Calculated properties

Zr2NbMoN4 (Pmn21); DFT (r2SCAN); density: 7.89 g/cm³; cohesive energy: 6.79 eV/atom; states at Fermi level: 0.224 per eV per atom
MnFeO2(OH) (Pbca); r2SCAN+U+rVV10; largest atomic moment: 4.13 μB; magnetisation: 0.00 T; lead of parallel spins over the best other order: -95 meV per magnetic atom
AgBi2GaO5 (P21); r2SCAN+rVV10; volume: 15 Å³/atom
BeGa2SiN4 (Pc), compare: mixture; BEEF-vdW against the same mixture relaxed again; energy in BEEF-vdW above the mixture of its competing phases: 21 meV per atom
BaBi2O5 (Cmcm), (010) slab; DFT (r2SCAN); work function: 4.7 eV
MgSnO (P4/mmm), no spin; r2SCAN+rVV10; formation energy: -1.9 eV/atom
half-Heusler ThNiSn; DFT (r2SCAN); density: 9.63 g/cm³; energy above competing phases: -107 meV/atom; cohesive energy: 5.35 eV/atom
YNb3O6 (Immm); hybrid DFT (HSE06); theoretical least direct gap: 0.72 eV
Al2N (Pc); DFT (r2SCAN); formation energy: -1.0 eV/atom
LiAgSn2F10·2H2O (P1); DFT (r2SCAN); density: 4.06 g/cm³; energy above competing phases: 17 meV/atom; cohesive energy: 3.85 eV/atom
Co2Fe4O9 (P-3c1); DFT (r2SCAN); largest atomic moment: 3.70 μB; magnetisation: 0.00 T; lead of parallel spins over the best other order: -264 meV per magnetic atom
V4MnFe2 (C2/m), double counting: fixed, bands: r2scan, kelvin: 600; r2SCAN+DMFT at 600 K with a fixed double counting, paramagnetic; paramagnet's gap by DMFT: 0.0 eV; paramagnet's largest lasting local moment along one axis by DMFT: 0.79 μB; largest instantaneous local moment along one axis by DMFT: 2.17 μB
CaMnTiN3 (Pnma); r2SCAN+rVV10; density: 4.73 g/cm³; energy above competing phases: -4 meV/atom; cohesive energy: 5.52 eV/atom; states at Fermi level: 0.10 per eV per atom
Cu3SnO5 (C2/c); r2SCAN+U (remark: the magnetic order is undecided); magnetic moment: 0.0 μB/atom
Cu2SnS3 (Cc), (001) slab; r2SCAN+rVV10; surface energy: 0.5 J/m2
CuPtS2 (C2/m); r2SCAN+rVV10; volume: 17 Å³/atom
Sr3LaWN5 (P21/m); DFT (r2SCAN); volume: 18 Å³/atom
ZnScGaZrN4 (R3m); hybrid DFT (HSE06); theoretical band gap: 2.3 eV
CsFeO2 (P21); DFT (r2SCAN); largest atomic moment: 3.56 μB; magnetisation: 0.00 T; lead of parallel spins over the best other order: -435 meV per magnetic atom [observed: CsFeO2 (Pbca): ordered moment 3.9 μB (for Fe, neutron powder diffraction)]
W6Ge (P4/nmm); PET-MAD, harmonic, on a structure that the potential relaxed and DFT didn't; lowest optical phonon at Γ (negative if imaginary) by a learned potential: 40 cm⁻¹; highest phonon at Γ without the LO shift by a learned potential: 232 cm⁻¹; lowest phonon among the waves that double the cell (negative if imaginary) by a learned potential: 20 cm⁻¹; most imaginary phonon (negative, or 0 if there is none) by a learned potential: 0 cm⁻¹; top of the phonon spectrum by a learned potential: 255 cm⁻¹; mean phonon frequency by a learned potential: 153 cm⁻¹
NiSc2O4 (P-1); r2SCAN+U; volume: 11 Å³/atom
Ni2MoO6 (P-1); r2SCAN+U; density: 3.97 g/cm³; energy above competing phases: 175 meV/atom
Ga3C (C2); DFT (r2SCAN); formation energy: 0.0 eV/atom
BaScF (P4mm); DFT (r2SCAN) (remark: the magnetic order is undecided); magnetic moment: 0.1 μB/atom
KCN (R3m); AFQMC on the volume (with the RPA's size correction and r2SCAN's curve); volume by AFQMC: 18.76 Å³ per atom
CaFe2Si2 (I4/mmm), (001) slab; DFT (r2SCAN); work function: 2.2 eV
Mg5Be7As8 (Pm); r2SCAN+rVV10; formation energy: -0.5 eV/atom
Sr2RuO5 (P21/c); DFT (r2SCAN); formation energy: -2.1 eV/atom
Ti4O3N2 (C2/m); DFT (r2SCAN); formation energy: -2.5 eV/atom
GdIrO3 (Pnma); DFT (r2SCAN); density: 11.17 g/cm³; energy above competing phases: 85 meV/atom; cohesive energy: 6.16 eV/atom
LaCu5Si (P21/m); DFT (r2SCAN); formation energy: -0.3 eV/atom
NiPdSi (P4/nmm); DFT (r2SCAN); energy to give off solid Ni: 0.87 eV per Ni atom